First-principles data

Formula, Symmetry, Case, experimental value, Method, Remark, Result
In2SMoO8, Cmmm, -, -, HSE06, -, theoretical minimum direct band gap 1.928 eV; mh* (harmonic average over directions) 1.812 m0
Ni2CuMg3, P-3m1, -, -, HSE06, without LO-TO splitting, highest-frequency Γ mode without LO–TO splitting 297 cm-1
Ba2Sr3CaO6, C2/m, -, -, r2SCAN, -, density 5.189 g cm⁻³; mean distance to the closest neighbouring atom 2.522 Å; unit-cell parameter a 11.68 Å; lattice parameter b 5.252 Å; lattice parameter c 7.406 Å; cell angle beta (conventional cell) 108.5 deg
AlInSbBi, Pmm2, -2.4% biaxial strain in the (010) plane, -, PBE0, "doubtful: the run may have ended in a false, metastable or unconverged electronic or spin state", theoretical bandgap 0.34 eV
ordered AlP0.4As0.6, C2, -, -, LDA, -, theoretical bandgap 1.37 eV
Rh2PdZn3, P4/mmm, -, -, PBEsol, -, wavenumber of the lowest-lying optical phonon at the Brillouin zone centre (negative if imaginary) 107.7 cm-1; phonon-induced electrical resistivity parallel to the basal plane at 300 K 4.847 uOhm cm; phonon-limited electrical resistivity ρc at 300 K 6.356 uOhm cm; λe-ph 0.135; electron MFP at 300 K 23.10 nm
tetragonal YNbO4, -, -, YNbO4 (C2/c): volume 12.36 Å³/atom (diffraction), r²SCAN+D3(BJ), -, volume per atom 12.2 Å^3/atom
Ti3NbAl2N2, P3m1, -, -, PET-MAD-S 1.6 (machine-learned potential), -, B0 148 GPa
Na2ThAs2, P-3m1, -, -, mTASK, doubtful, mh* (harmonic average over directions) 1.177 m0
Au2HgGeTe4, I-42m, -, -, r²SCAN+SOC, -, heat of formation -0.07 eV atom⁻¹
HfTiFe4, F-43m, -, -, SevenNet-0 (machine-learned potential), -, VRH shear modulus G 52.33 GPa; Young's modulus (Voigt–Reuss–Hill average) 140.9 GPa; elastic constant C11 211.5 GPa; elastic constant C12 123.8 GPa; elastic constant C44 58.91 GPa; Poisson's ratio (Voigt–Reuss–Hill average) 0.346
SiCl3, R-3, -, -, optB88-vdW, -, wavenumber of the lowest-lying optical phonon at the Brillouin zone centre (negative if imaginary) 38.09 cm-1
AuIn3P2Se2, P-4m2, -, -, PBEsol, -, volume per atom 26.3 Å^3/atom
ordered Hf0.75Ti0.25P, P3m1, at 5 GPa, -, MACE-MPA-0 (machine-learned potential), -, wavenumber of the lowest-lying optical phonon at the Brillouin zone centre (negative if imaginary) 81.10 cm-1
InAsS4, I-4, -, -, PBEsol, -, mh* (harmonic average over directions) 0.894 m0; VRH shear modulus G 10.27 GPa; Young's modulus (Voigt–Reuss–Hill average) 25.77 GPa; elastic constant C11 29.27 GPa; elastic constant C12 4.21 GPa
TiMo2Ru, Immm, on the lattice of TiV2Ru, -, PBEsol, -, theoretical bandgap 0.00 eV